Calculated properties

| Crystal | Space group | System | observed | Theory | Result |
|---|---|---|---|---|---|
| cubic ZnCoFe4O8 | F-43m | - | Co0.5Zn0.5Fe2O4 (alloy, Fd-3m): saturation moment per atom = 0.8286 μB (nanostructure, 4 K, VSM to 10 T) | r²SCAN+U | largest atom-resolved magnetic moment 4.01 Bohr magnetons; magnetization 1.31 T; magnetic energy difference ΔE = E_other − E_FM (lowest-energy other order) -57 meV per magnetic atom |
| perovskite MnGeO3 | - | - | - | HSE06 | calculated bandgap energy 2.84 eV |
| γ-CuI | F-43m | - | cohesive energy = 125 kcal/mol (thermochemical cycle) | AFQMC on cohesion (with the RPA's size correction) | atomisation energy per atom calculated with AFQMC 2.866 eV/atom; relative correlation contribution to the cohesive energy 50 % |
| tetragonal LiAlTe2 | I-42d | - | - | AFQMC on the volume (with the RPA's size correction) | bulk modulus from auxiliary-field quantum Monte Carlo 31.6 GPa; V_AFQMC 29.58 A^3/atom; AFQMC volume correction -1.9 % |
| LiAlSi | F-43m | - | - | HSE06 | calculated bandgap energy 0.48 eV |
| C6O2F4 | P21/c | (11-2) surface | - | r²SCAN+rVV10 | specific surface energy 0.19 J m-2 |
| tetragonal Ni7AlAs2 | I4/mmm | - | - | r²SCAN | mean atomic volume 12.3 A^3/atom |
| trigonal BaCaMgP2 | P3m1 | - | - | r²SCAN | ΔE_f -1.21 eV/atom |